When Ru2RhNi [P2/m] (at 5 gigapascals) is calculated with DFT (PBEsol), the unit-cell edge length a is 4.491 Å, the cell parameter along the b axis is 2.624 Å, the c lattice constant is 4.515 Å, the mass density is 12.02 g/cm3 and the mean nearest-neighbour distance is 2.601 Å.
When BaSrHf2O6 [Fm-3m] (+0.5% biaxial strain in the (111) plane) is calculated with DFT (PBE), the strain energy E_s is 0.615 meV atom⁻¹ and the direction-averaged in-plane stress σ_ip (positive for tension) is 1.482 GPa.
When InGa2P3 [P3m1] is calculated with DFT (PBEsol), the lowest Γ-point phonon frequency excluding acoustic modes (imaginary reported as negative) is 54.03 cm⁻¹.
Measurements on unstrained ZnTe (F-43m) find a volume of 28.08 Å³/atom (diffraction). When zinc-blende ZnTe (biaxially strained by +0.8% in the (001) plane) is calculated with PET-OMAD-S (machine-learned potential), the mean atomic volume is 28 Å³/atom.